Simulation summary

EAM (force field) predicts that hexagonal TiCu (P6₃/mmc, no. 194) (remark: doubtful: it relaxed to a cell whose proportions differ from the given one's by over 8%) has a volume per atom of 15 Å^3/atom. Experiment gives TiCu (P4/mmm) a volume of 14.08 Å³/atom (diffraction).
GFN1-xTB (tight binding) predicts that trigonal Al₃P₂As (P3m1, no. 156) has a volume per atom of 21 Å^3/atom.
DFT-PBE predicts that AgCoO2 (R-3m) (+1.5% uniaxial strain along [0001]) has a volume per atom of 11 Å^3/atom.
DFT-PBEsol gives orthorhombic ZrTaTi₂Si₄ (Pmmm, no. 47) (at 8 gigapascals) a volume per atom of 15 Å^3/atom.